{"formula": "germanium(IV) oxide", "sg": "Pna21", "case": "neutral interstitial H, supercell of 24 atoms", "xc": "HSE06", "calculated width of the largest electronic gap close to E_F [eV]": 5.027, "calculated occupied-unoccupied gap [eV]": 0.000, "experimental value": "undoped GeO2 (rutile, P42/mnm): band gap 4.68 eV (10 K, optical absorption)"}
{"formula": "Ag2Mo3O16Te3", "sg": "C2", "case": "neutral interstitial Ag, supercell of 24 atoms", "xc": "r²SCAN", "calculated width of the largest electronic gap close to E_F [eV]": 1.748, "calculated occupied-unoccupied gap [eV]": 0.000, "experimental value": "undoped Ag2Mo3O16Te3 (C2): band gap 2.85 eV"}
{"formula": "AgCuIn2Se4", "sg": "I-42m", "case": "S-for-Se substitution, sublattice concentration 1/16", "xc": "HSE06", "calculated width of the largest electronic gap close to E_F [eV]": 0.677, "calculated occupied-unoccupied gap [eV]": 0.677, "experimental value": "AgCuIn2Se4 (alloy, I-42d): band gap 1.09 eV (film, 300 K, optical transmission)"}
{"formula": "AsCuLi2S4", "sg": "I-42m", "case": "O-for-S substitution, sublattice concentration 1/20", "xc": "r²SCAN", "calculated width of the largest electronic gap close to E_F [eV]": 1.173, "calculated occupied-unoccupied gap [eV]": 1.173}
{"formula": "Ge2Si3", "sg": "I-4m2", "xc": "r²SCAN", "calculated width of the largest electronic gap close to E_F [eV]": 0.648, "calculated occupied-unoccupied gap [eV]": 0.648}
{"formula": "Cd7S6Se", "sg": "P1", "case": "Hg substituting for Cd (site 4 of 7), 1 in 14", "xc": "DD-RSH-CAM", "calculated width of the largest electronic gap close to E_F [eV]": 2.343, "calculated occupied-unoccupied gap [eV]": 2.343}
{"formula": "c-boron monophosphide", "xc": "r²SCAN", "calculated width of the largest electronic gap close to E_F [eV]": 1.410, "calculated occupied-unoccupied gap [eV]": 1.410, "experimental value": "band gap 2.0 eV (adamantine, 300 K)"}
{"formula": "SrPbTeO6", "sg": "P312", "case": "neutral O interstitial, 27-atom cell", "xc": "HSE06", "calculated width of the largest electronic gap close to E_F [eV]": 2.885, "calculated occupied-unoccupied gap [eV]": 2.885}
{"formula": "ilmenite NiTiO3", "sg": "R-3", "case": "Bi substituting for Ti, 12.5% Bi", "xc": "HSE06", "remark": "not the ground state", "calculated width of the largest electronic gap close to E_F [eV]": 1.691, "calculated occupied-unoccupied gap [eV]": 1.131, "net spin magnetization integrated over the cell [μ_B]": 15, "largest local magnetic moment (spin contribution) [μ_B]": 1.719}
{"formula": "ordered Hf0.25Ti0.75O2", "sg": "Cm", "case": "neutral interstitial Ti, supercell of 36 atoms", "xc": "r²SCAN", "calculated width of the largest electronic gap close to E_F [eV]": 2.624, "calculated occupied-unoccupied gap [eV]": 0.167}
{"formula": "AgLaSeTe", "sg": "R-3m", "xc": "HSE06", "calculated width of the largest electronic gap close to E_F [eV]": 2.198, "calculated occupied-unoccupied gap [eV]": 2.198}
{"formula": "CuInSSe", "sg": "I212121", "case": "Zn substituting for Cu, 1 in 8", "xc": "HSE06", "calculated width of the largest electronic gap close to E_F [eV]": 0.864, "calculated occupied-unoccupied gap [eV]": 0.000, "experimental value": "undoped CuInSSe (alloy, I-42d): band gap 1.2 eV"}
{"formula": "ordered Sn0.0625Ge0.375Si0.5625", "sg": "Pm", "xc": "HSE06", "calculated width of the largest electronic gap close to E_F [eV]": 0.575, "calculated occupied-unoccupied gap [eV]": 0.575}
{"formula": "ordered Sn0.125Ge0.4375Si0.4375", "sg": "Pm", "xc": "HSE06", "calculated width of the largest electronic gap close to E_F [eV]": 0.476, "calculated occupied-unoccupied gap [eV]": 0.476}
{"formula": "arsenious oxide", "case": "Ge-for-As substitution (site 2 of 2) in a sheet, sublattice concentration 1/8", "xc": "LDA", "calculated width of the largest electronic gap close to E_F [eV]": 2.584, "calculated occupied-unoccupied gap [eV]": 0.604}
{"formula": "Al3AsGa3Sb5", "sg": "Pm", "case": "In-for-Ga substitution (site 1 of 3), sublattice concentration 1/6", "xc": "r²SCANh", "calculated width of the largest electronic gap close to E_F [eV]": 1.103, "calculated occupied-unoccupied gap [eV]": 1.103}
{"formula": "NaBC", "sg": "P63/mmc", "case": "Ge substituting for B, 1 in 18", "xc": "GGA-PBEsol", "calculated width of the largest electronic gap close to E_F [eV]": 0.619, "calculated occupied-unoccupied gap [eV]": 0.000}
{"formula": "yttrium vanadate", "sg": "I41/amd", "case": "Se-for-vanadium substitution, sublattice concentration 1/6", "xc": "r²SCAN", "calculated width of the largest electronic gap close to E_F [eV]": 2.340, "calculated occupied-unoccupied gap [eV]": 0.366, "experimental value": "undoped YVO4 (zircon, I41/amd): band gap 3.8 eV (single crystal, optical absorption and reflectance)"}
{"formula": "RbLaSiC4N8", "sg": "I-4", "case": "neutral Si-on-C antisite, 30-atom cell", "xc": "r²SCAN", "calculated width of the largest electronic gap close to E_F [eV]": 3.492, "calculated occupied-unoccupied gap [eV]": 3.492}
{"formula": "Al6As2P3Sb", "sg": "Cm", "case": "Si-for-Al substitution (site 4 of 6), sublattice concentration 1/36", "xc": "r²SCAN+D3(BJ)-ATM", "calculated width of the largest electronic gap close to E_F [eV]": 1.057, "calculated occupied-unoccupied gap [eV]": 0.000}
{"formula": "ordered Cd0.75Hg0.25Se", "sg": "Pm", "case": "neutral Hg-site vacancy, supercell of 32 atoms", "xc": "WC", "remark": "doubtful: the moment doesn't fit the electron count, so bands are partly filled on this k-mesh", "calculated width of the largest electronic gap close to E_F [eV]": 0.338, "calculated occupied-unoccupied gap [eV]": 0.000}
{"formula": "Al3As3GaP", "sg": "Pmm2", "xc": "r²SCAN", "calculated width of the largest electronic gap close to E_F [eV]": 1.707, "calculated occupied-unoccupied gap [eV]": 1.707}
{"formula": "Sr3PbTe4", "sg": "P4/mmm", "case": "neutral Sr interstitial, 32-atom cell", "xc": "HSE06", "calculated width of the largest electronic gap close to E_F [eV]": 1.119, "calculated occupied-unoccupied gap [eV]": 1.119}
{"formula": "AsBr6Fr2Na", "sg": "Fm-3m", "xc": "M06-HF", "calculated width of the largest electronic gap close to E_F [eV]": 8.004, "calculated occupied-unoccupied gap [eV]": 8.004}